* HfTiSi2 [Pmc21], +1.5% biaxial strain in the (001) plane: PBE computed energy gap 0.0 eV
* InScO3 [C2/m], at 10 GPa: HSEsol computed energy gap 4.8 eV
* ordered Sc₀.₅Al₀.₅N [C2/m]: PBEsol0 computed energy gap 3.4 eV
* MgSn₅O₆ [Pm], at 2.5 GPa: HSE06@PBE computed energy gap 1.3 eV
* Ba₃LaTaAl₃O₁₂ [Amm2]: r²SCAN computed energy gap 0.0 eV
* Sr₂TiSnO₆ [Fm3̄m], constrained to the Sr₂ZrSnO₆ lattice: HSE06+D3(BJ) computed energy gap 4.2 eV
* ordered Cd₀.₅Hg₀.₅Se [P3m1], -1.5% [11̄00] uniaxial strain: PBE computed energy gap 0.0 eV
* GaAl₂PAs₂ [P3m1], +0.75% [0001] uniaxial strain: GW (G₀W₀@PBE) computed energy gap 1.8 eV
* ordered Ge₀.₇₅Si₀.₂₅ [P6₃mc]: PBE computed energy gap 0.2 eV
* PtSi [Pmmn], at 8 GPa: PBE computed energy gap 0.0 eV [lab value: PtSi (phase not stated) at ambient pressure: band gap = 0 eV (metallic, no gap)]
* YAl₃Ga₂N₆ [P3m1]: revPBE computed energy gap 0.6 eV
* SrHfCO [P3m1]: HSE06@PBE computed energy gap 2.3 eV
* SnMgO₂ [P4mm]: HSE06 computed energy gap 2.2 eV
* Pb3S2Se [P-3m1]: PBEsol computed energy gap 0.2 eV
* Ti3NbN4 [I4/mmm], -0.5% biaxial strain in the (110) plane: PBEsol computed energy gap 0.0 eV
* CdMg₂SeTe₂ [P3m1]: r²SCAN computed energy gap 1.7 eV
* Nb₂Mo₅ [Fmmm], -1% [100] uniaxial strain: PBE computed energy gap 0.0 eV
* InGa₃Al₂N₆ [Cm], -1% [010] uniaxial strain: PBEsol computed energy gap 1.7 eV
* AgO₄I [I4̄2m], (001) plane strained biaxially by +2.4%, remaining dimensions unchanged: HSE06@PBE computed energy gap 1.9 eV [lab value: unstrained AgO4I (I41/a): band gap = 1.69 eV (direct)]
* PbSi₃C₄ [P4̄3m]: HSE06 computed energy gap 2.8 eV
* SnCdZn₄O₆ [Cm]: HSE06 computed energy gap 1.0 eV
* cubic NaTaO₃ [Pm3̄m]: HSE06@PBE computed energy gap 4.1 eV [lab value: NaTaO3 (perovskite, Pnma): band gap = 4.0 eV (powder, solid-state synthesis at 850 °C)]
* β-Si₃N₄, shear strain of +2.25% between the [112̄0] and [11̄00] directions: HSE06@PBE computed energy gap 5.7 eV [lab value: unstrained Si3N4 (amorphous): band gap = 5.0 eV (stoichiometric)]
* PdCu2Sn [P-6m2]: rSCAN computed energy gap 0.0 eV
* Li₃AuB₄C₄ [P2/m]: AM05 computed energy gap 0.0 eV
* ScAlO₃ [C2/c], at 12 GPa: PW91 computed energy gap 4.1 eV
* HfRuTi₂O₈ [C2/m]: PBEsol computed energy gap 0.0 eV
* ZnCdSSe [R3m]: WC computed energy gap 1.0 eV [lab value: Cd0.5Zn0.5S0.5Se0.5 (wurtzite, P63mc): band gap = 2.43 eV (film, 300 K, optical transmission)]
* Zn₂MnGe₂ [Imm2]: WC computed energy gap 0.0 eV
* CrTiNbN₃ [P3̄m1], +1.2% [0001] uniaxial strain: PBEsol computed energy gap 0.0 eV
* W₂MoReS₈ [Cm], (100) plane strained biaxially by +2%, remaining dimensions unchanged: PBE+D3(BJ) computed energy gap 0.0 eV
* ZrSnS₃Se [P3m1], at 6 GPa: LDA (VWN) (remark: doubtful: the gap is so narrow that the bands may be crossed or inverted) computed energy gap 0.1 eV